Within DFT (r2SCAN), RbScTi2O6 in I-42m (at 2.5 GPa) is found to have a hole eff. mass (directional harmonic avg.) of 1.107 m_e.

Within DFT (PBE), 51R-SiC (biaxially strained by -0.8% in the (0001) plane) is found to have a strain energy Es of 2.520 meV per atom and an average in-plane stress (tensile positive) of -4.797 GPa.

Within DFT (r2SCAN), a 2D slab of ordered Sn0.75Ge0.25S2 is found to have a CBM depth below vacuum of 5.43 eV.

Within DFT (r2SCAN), SnPbSeTe in P4/mmm, No. 123 (uniaxial strain ε = +3% along [001]) is found to have a strain energy Es of 9.503 meV per atom and a σ (uniaxial, tension positive) of 3.081 GPa.

WRu3O8 in Cmmm was studied in DFT (PBE), where its crystal density equals 7.796 g/cm³, its mean nearest-neighbour distance equals 1.947 Å, its unit-cell parameter a equals 6.664 Å, its b-axis lattice constant equals 6.769 Å, its cell parameter along the c axis equals 5.809 Å and its mean distance d_avg of the 6 nearest atoms from the W site equals 1.960 Å.

InGa6YN8 in P-42m, No. 111 was studied in DFT (PBE), where its average electron effective mass equals 0.14 m_e.

Within GFN1-xTB (tight binding), RePt9 in P-6m2, No. 187 (external pressure of 3 GPa) (remark: doubtful: it relaxed to a cell whose proportions differ from the given one's by over 8%) is found to have a volume of 17.1 Å³/atom.

Fe7Ni in C2/m, No. 12 (under biaxial strain of +2% in the (001) plane, other dimensions fixed) was studied in PET-OMat-S (machine-learned potential), where its strain energy Es equals 10.23 meV per atom and its average in-plane stress (tensile positive) equals 6.994 GPa.

SrPSe3 in P21/c, No. 14 (under biaxial strain of +1.5% in the (001) plane, other dimensions fixed) was studied in WC, where its computed energy gap equals 2.18 eV.

Fe3Ni4 in C2/m (-3% biaxial strain in the (100) plane, other dimensions held) was studied in WC, where its net magnetization equals 1.47 μB per atom.

Within DFT (PBE), Au2BaSnO4 in P-3m1, No. 164 is found to have a volume of 19.8 Å³/atom.

Within DFT (LDA), 3R-MoSe2 is found to have a hole eff. mass (directional harmonic avg.) of 0.909 m_e. When MoSe2 (P63/mmc) is measured, the hole mass is 0.6 m_e (monolayer, 80 K, micro-ARPES).